DFT results

Within r²SCAN+rVV10, HfO4Te [Pca21] is found to have a cell volume per atom of 12.3 Å³ per atom.
B2Ir6Sb2Sn3 [P-62m] was studied in DFT (r2SCAN), where its cell volume per atom equals 16.7 Å³ per atom.
LaRu3Si2 [P6/mmm] was studied in DFT (r2SCAN), where its cell volume per atom equals 16.7 Å³ per atom. As measured, LaRu3Si2 (P63/m) has a volume of 16.55 Å³/atom (diffraction).
Within DFT (r2SCAN), Ag3Sb [Pmmn] is found to have a cell volume per atom of 19.5 Å³ per atom. Experimentally, Ag3Sb (Pmmn) has a volume of 19.03 Å³/atom (diffraction).
Within DFT (r2SCAN), Hf3Mg2Pd2 [I4/mmm] is found to have a cell volume per atom of 19.0 Å³ per atom.
AuAlI4 [I-4] was studied in r²SCAN+rVV10, where its cell volume per atom equals 37.2 Å³ per atom.
Within DFT (r2SCAN), GeS4Zn2 [I-42m] is found to have a cell volume per atom of 21.2 Å³ per atom.
Co6P4Y [P-6m2] (non-spin-polarized) was studied in DFT (r2SCAN), where its cell volume per atom equals 11.6 Å³ per atom.